Calculations on monoclinic Cu2GeS3 (space group Cc) (-0.75% biaxial strain in the (001) plane) with PET-OMat-S (machine-learned potential) (remark: without LO-TO splitting) yield an ω_max(Γ) of 380 1/cm.
With r²SCAN+rVV10, we obtain for ReNiPdSe6 (space group P312) (remark: without LO-TO splitting) an ω_max(Γ) of 239 1/cm.
With r2SCAN, we obtain for B20 RuGe (+2.25% biaxial strain parallel to (111)) (remark: without LO-TO splitting) an ω_max(Γ) of 298 1/cm.
With PET-MAD-S 1.6 (machine-learned potential), we obtain for BaCu₂Al (space group #166) (remark: without LO-TO splitting) an ω_max(Γ) of 304 1/cm.
Calculations on CsNaPdH₂ (space group #107) (-0.75% biaxial strain parallel to (001)) with r2SCAN (remark: without LO-TO splitting) yield an ω_max(Γ) of 1756 1/cm.
Calculations on AtCl₃ (space group #36) ([100], [001] shear strain component = +5.4%) with rVV10 (remark: doubtful: it relaxed to a cell whose proportions differ from the given one's by over 8%; without LO-TO splitting) yield an ω_max(Γ) of 292 1/cm.
Calculations on Ag₈Ga (space group #139) with GFN1-xTB (tight binding) (remark: without LO-TO splitting) yield an ω_max(Γ) of 150 1/cm.
With r2SCAN, we obtain for SrCaAgP (space group #216) (remark: without LO-TO splitting) an ω_max(Γ) of 161 1/cm.
With r2SCAN, we obtain for Zr₄RhCu (space group #65) (lattice fixed to that of Ti₄RhCu) (remark: without LO-TO splitting) an ω_max(Γ) of 317 1/cm.
With LDA, we obtain for L1₂-ordered Pt₃Ag (+2.4% biaxial strain parallel to (001)) (remark: without LO-TO splitting) an ω_max(Γ) of 218 1/cm.
With BLYP, we obtain for Ba₂Ag (space group #139) (remark: doubtful: it relaxed to a cell whose proportions differ from the given one's by over 8%; without LO-TO splitting) an ω_max(Γ) of 95 1/cm.
Calculations on TiNb₂Ru (space group #216) (P = 9 GPa) with HSE06 (remark: without LO-TO splitting) yield an ω_max(Γ) of 281 1/cm.
Calculations on cubic aluminium antimonide (-3.6% biaxial strain parallel to (001)) with PBEsol (remark: without LO-TO splitting) yield an ω_max(Γ) of 330 1/cm. Experimentally, unstrained AlSb (F-43m) has a highest zone-centre phonon of 319 cm⁻¹ (infrared reststrahlen reflectivity).
Calculations on hafnium(IV) telluride (HfTe₂) (space group #186) (P = 1.5 GPa) with rVV10 (remark: without LO-TO splitting) yield an ω_max(Γ) of 181 1/cm.
With PBEsol, we obtain for Rb₃SbSe₄ (space group #217) (remark: without LO-TO splitting) an ω_max(Γ) of 237 1/cm.
With GFN1-xTB (tight binding), we obtain for Nb7Au (space group P4/mmm) (at 4 GPa) (remark: without LO-TO splitting) an ω_max(Γ) of 224 1/cm.